DFT results

Na2LiCa6N3Se3 (C2/m) by HSE06 hybrid DFT -> calculated smallest direct gap 1.787 eV
Mo2Ir3Co3 intermetallic (Pm, No. 6), +1% [100] uniaxial strain by r2SCAN meta-GGA -> net moment 0.43 μB/atom
Ti3VSe8 (titanium vanadium selenide) (P-3m1, No. 164) by MACE-MPA-0 (machine-learned potential) (remark: doubtful: it includes the strain energy of another functional's geometry) -> energy of formation -0.99 eV/atom
Pr2Zr2O5S2 (I4/mmm, No. 139), +1.5% (001) biaxial strain by DFT (PBEsol) -> volume 17.3 Å³/atom
Fe2As2TeSe (P-1) by HSE06 hybrid DFT -> calculated band gap 1.51 eV
W10O29 (P2/m) by HSE06 hybrid DFT (remark: doubtful: the cell isn't fully relaxed) -> volume 13.7 Å³/atom; vs measured: volume = 13.67 Å³/atom (diffraction)
Ti2SiGe3 (C2, No. 5) by r2SCAN meta-GGA -> lattice constant a 4.973 Å, lattice constant b 8.534 Å, lattice constant c 5.003 Å, density 6.154 g/cm³, mean distance to the nearest neighbour 2.597 Å, β of the conventional cell 119.7 °
delta-AuSn (P63/mmc, No. 194), +1.5% [0001] uniaxial strain by HSE06 hybrid DFT -> density of states within about 0.2 eV of the Fermi level 0.299 states/eV per atom, mean Fermi velocity 12.95 10⁵ m/s
Au2GaAsSe4 (I-4, No. 82) by SCAN+rVV10 (remark: doubtful) -> hole mass (harmonic mean over directions) 0.974 m_e
ZnNbVO6 (zinc niobium vanadium oxide) (Cm, No. 8) by r2SCAN-L -> energy of formation -2.41 eV/atom
IF5 (Cmc21, No. 36) by PET-OMat-S+D3(BJ) (machine-learned potential) -> volume 17.0 Å³/atom; vs measured: IF5 (C2/c): volume = 15.91 Å³/atom (diffraction)
CaIr2Al7 intermetallic (I4/mmm, No. 139) by MS-PBEl -> calculated band gap 0.00 eV